r2SCAN+U shifted to the HSE06 gap gives beta′-LiNiPO4 a refractive index n_a at 589 nm of 1.74, a refractive index n_b at 589 nm of 1.75 and a n_c(589 nm) of 1.74. In experiments on LiNiPO4 (Pnma), the refractive index is 1.698 (single crystal, at 632.8 nm, least principal value, Brewster angle) and the refractive index is 1.713 (single crystal, at 632.8 nm, greatest principal value, Brewster angle).
r2SCAN shifted to the HSE06 gap predicts that Na2AmF6 [P-1, no. 2] has a n (λ = 589 nm, E at 10° to a) of 1.59, a refractive index at 14° from [001] at a wavelength of 589 nm of 1.61 and a refractive index at 589 nm in a direction 15° from the b axis of 1.63.
r2SCAN+rVV10 shifted to the HSE06 gap predicts that KYbBi [P4/nmm] has an ordinary index n_o at 589 nm (E ⊥ c) of 2.82 and a n_c(589 nm) of 2.65.
r2SCAN shifted to the HSE06 gap+SOC predicts that Pb9(ClO4)2F16 [R-3, no. 148] has an ordinary index n_o at 589 nm (E ⊥ c) of 1.83 and a n_c(589 nm) of 1.82.
r2SCAN+U shifted to the HSE06 gap predicts that BaSr7Mn2Ti6O24 [Amm2, no. 38] has a refractive index n_a at 589 nm of 2.46, a refractive index n_b at 589 nm of 2.40 and a n_c(589 nm) of 2.39.
r2SCAN+rVV10 shifted to the HSE06 gap gives Tc2O7 [Pbca] a refractive index n_a at 589 nm of 2.28, a refractive index n_b at 589 nm of 2.26 and a n_c(589 nm) of 2.38.
r2SCAN shifted to the HSE06 gap predicts that Sr2(Cl2)(SeO4)2 [C2/m, no. 12] has a refractive index n_b at 589 nm of 1.57, an index of refraction for 589 nm light polarized perpendicular to the bc-plane of 1.60 and a n_c(589 nm) of 1.69.
r2SCAN+rVV10 shifted to the HSE06 gap predicts that CuGa3As2Te2 [P-4m2, no. 115] has an ordinary index n_o at 589 nm (E ⊥ c) of 3.50 and a n_c(589 nm) of 4.09.